crystal & space group & system & functional & remark & max. atomic spin moment m$_{s}$ [μ_B] & measured \\
\hline
Y2V2O7 & C2/m & - & DFT (LDA) & - & 1.035 & - \\
PbCO2Cl & C2/m & P substituting for C, 1 in 8 & DFT (r2SCAN) & doubtful: the cell's symmetry or starting geometry may have kept it from a lower structure & 0.088 & - \\
LTO La$_{2}$NiO$_{4}$ & - & - & r2SCAN+rVV10 & - & 1.660 & ordered moment = 1.7 μB (for Ni, roughly, by neutron diffraction) \\
Cs$_{2}$MnCl$_{6}$(110) slab & Fm$\bar{3}$m & 10.7 Å film & WC & - & 2.925 & - \\